First-principles data

Calculations on Pb3Bi2S6 [Cmcm] with SCAN yield a formation energy of -0.45 eV/atom.

Measurements on NaNO2 (Imm2) find a = 3.642, b = 5.375, c = 5.653 Å (diffraction, on the paper's own axes). With r²SCAN+rVV10, we obtain for NaNO2 [Imm2] a lattice constant a of 3.426 Å, a lattice constant b of 5.375 Å and a lattice constant c of 5.473 Å.

In the lab, SiB6 (Pm-3m) shows a volume of 10.06 Å³/atom (diffraction). With revPBE+D3, we obtain for cubic SiB6 (remark: D3 may have made this false) a volume of 9.8 Å³/atom.

Measurements on O4 Se1 Tl2 (Pnma) find a formation enthalpy of -151 kcal/mol, or -0.935 eV/atom (298 K). Calculations on O4 Se1 Tl2 [Pnma, No. 62] with HSEsol (remark: it relaxed far from the starting structure) yield a formation energy of -0.82 eV/atom.